Computed values

According to DFT (PBE), Mo3Sb (Pm-3n) has a volume of 16.7 Å³ per atom. At the r2SCAN+rVV10 level, Na2Li2BaP2 (R-3m) shows a volume of 22.1 Å³ per atom. At the DFT (r2SCAN) level, LiF (P6_3/mmc) shows a volume of 8.1 Å³ per atom. When LiF (Fm-3m) is measured, the volume is 8.17 Å³/atom (diffraction). At the DFT (r2SCAN) level, Pt2Cu2Zn (I4/mmm) shows a volume of 13.3 Å³ per atom.